Computed values

HSE06 run on SbTeI (space group C2/m) finished: calculated band gap Eg = 1.19 eV; vs expt.: SbTeI (phase not stated): optical gap 1.25 eV (along c, light polarised E parallel to c)
r2SCAN run on CuZn2AlSe4 (space group I-42m) finished: calculated band gap Eg = 1.47 eV
r²SCAN+U run on TaO2F (space group C2/c) finished: calculated band gap Eg = 2.33 eV; vs expt.: TaO2F (Pm-3m): optical gap 4.1 eV (powder, diffuse reflectance)
GW (G0W0 from r²SCAN) run on Sn2CaO3 (space group Pnma), start: r²SCAN finished: calculated band gap Eg = 2.54 eV
HSE06 run on orthorhombic GaLaO3 (space group Pnma) finished: calculated band gap Eg = 5.42 eV; vs expt.: band gap 4.4 eV
an optimally tuned hybrid with spin-orbit coupling run on cuprite Cu2O finished: calculated band gap Eg = 2.08 eV; vs expt.: band gap 2.2 eV (direct)
HSE06 run on αII-VO5P finished: calculated band gap Eg = 3.63 eV
HSE06 run on InBa4SbO8 (space group Cmmm) finished: calculated band gap Eg = 4.22 eV